DFT results

Compound  Space group  Case  Method  Remark  top zone-centre optical mode [cm^-1]  experimental value
Sn2CGe  P-4m2  -  LDA  without LO-TO splitting  494  -
ordered Sn₀.₂₅Si₀.₇₅  P2₁/m  -  CHGNet 0.3.0 (machine-learned potential)  without LO-TO splitting  388  -
InAl3  P-6m2  -  LDA  without LO-TO splitting  295  -
L10 PtPd  -  +1.5% biaxial strain in (001), no Poisson relaxation  PET-OMat-S (machine-learned potential)  without LO-TO splitting  185  -
strontium nitride chloride  R-3m  -  PBEsol  without LO-TO splitting  388  -
ordered Na₀.₅Li₀.₅Cl  P4/mmm  -  PBEsol  without LO-TO splitting  244  -
indium(II) selenide  I4/mcm  using the InTe cell parameters  PET-OMAD-S (machine-learned potential)  without LO-TO splitting  213  unstrained InSe (gamma (layered), R3m): highest zone-centre phonon = 227 cm⁻¹ (Raman)
In₂AlP₂As  P3m1  -  PET-MAD-S 1.6 (machine-learned potential)  without LO-TO splitting  423  -
PbBPF₁₀  P-62m  -  PET-MAD-S 1.6 (machine-learned potential)  without LO-TO splitting  1085  -
InGa5As5Sb  P3m1  -  GFN1-xTB (tight binding)  without LO-TO splitting  256  -
ordered Si₀.₅Ge₀.₅  P3m1  pressurized to 2 GPa  PBEsol  without LO-TO splitting  488  Si0.5Ge0.5 (diamond-type random alloy, Fd-3m): highest zone-centre phonon = 490 cm⁻¹ (film, 300 K, Raman scattering)
ordered Hf₀.₇₅Zr₀.₂₅O₂  P-42m  biaxial ε∥ = -3.6%, (001) plane  PBEsol  without LO-TO splitting  780  -
Fe₄PtNi₃  Cmmm  -  MACE-MPA-0 (machine-learned potential)  without LO-TO splitting  271  -
NaSr₂O₆Br  Fm-3m  -  PBEsol  without LO-TO splitting  714  -
tungsten telluride  -  two-dimensional crystal  PBEsol  without LO-TO splitting  247  -
tetragonal strontium hafnium oxide  -  -  PBE  without LO-TO splitting  803  -